DFT results

compound	symmetry	system	method	remark	result	expt.
anatase HfO<sub>2</sub>	I4<sub>1</sub>/amd	(110) facet, 4.2 Å film	PBEsol	-	EA 2.5 eV	HfO2 (phase not stated): electron affinity 2.5 eV
Hg<sub>2</sub>Zn<sub>2</sub>S<sub>3</sub>Se	Cm	neutral Se-on-Hg antisite (next to 4 S), 32-atom cell, from the pure elements	PBEsol	-	defect formation enthalpy ΔH<sub>f</sub> 1.8 eV	-
Ta<sub>2</sub>TeSe<sub>2</sub>	Pm	-	SOGGA	-	electronic density of states near the Fermi level (within about 0.4 eV) 0.403 states/eV per atom	-
Sr<sub>4</sub>Cr<sub>3</sub>O<sub>10</sub>	I4/mmm	S dopant on an O site (site 4 of 4), 10% S	r2SCAN	not the ground state	electronic density of states near the Fermi level (within about 0.4 eV) 0.326 states/eV per atom; spin polarization ratio near the Fermi energy 99.97 %; net spin magnetic moment per cell 6 Bohr magnetons; maximum spin magnetic moment on a single atom 1.933 Bohr magnetons	-
Ba<sub>6</sub>Ni<sub>5</sub>O<sub>15</sub>	R32	Au dopant on a Ni site (site 2 of 3), 1 in 5	PBE0	doubtful	theoretical max. energy gap near E<sub>F</sub> 2.399 eV	-
Sr<sub>2</sub>RuCoSi<sub>2</sub>	P-4m2	neutral vacant Sr site, 24-atom cell, from the pure elements	PBEsol	-	defect formation enthalpy ΔH<sub>f</sub> 2.4 eV	-
NbCoAl	I4mm	Mn dopant on a Nb site, 1 in 9	HSE06	-	electronic density of states near the Fermi level (within about 0.4 eV) 0.348 states/eV per atom; spin polarization ratio near the Fermi energy -4.26 %; net spin magnetic moment per cell 18.78 Bohr magnetons; maximum spin magnetic moment on a single atom 4.056 Bohr magnetons	-
Sc<sub>6</sub>Sn<sub>2</sub>O	P-3m1	-	AM05	-	electronic density of states near the Fermi level (within about 0.4 eV) 1.097 states/eV per atom	-
CsPbIBr2	Pmn21	-	PET-MAD-S 1.6 (machine-learned potential)	-	mean atomic volume 41 A^3/atom	-
FeCo<sub>3</sub>Ni<sub>8</sub>	P-31m	(10-10) facet, 11.0 Å film	LDA	doubtful: it includes the strain energy of another functional's geometry	surface energy γ 3.5 J/m^2	-
RbNiBr3	P63/mmc	-	r²SCAN+rVV10	not the ground state	mean atomic volume 28 A^3/atom	volume 28.40 Å³/atom (diffraction)
Rh<sub>3</sub>IrGe<sub>4</sub>	Pm	neutral vacant Ge site (site 4 of 4), 32-atom cell, from the pure elements	vdW-DF-cx	doubtful: it includes the strain energy of another functional's geometry	defect formation enthalpy ΔH<sub>f</sub> 3.5 eV	-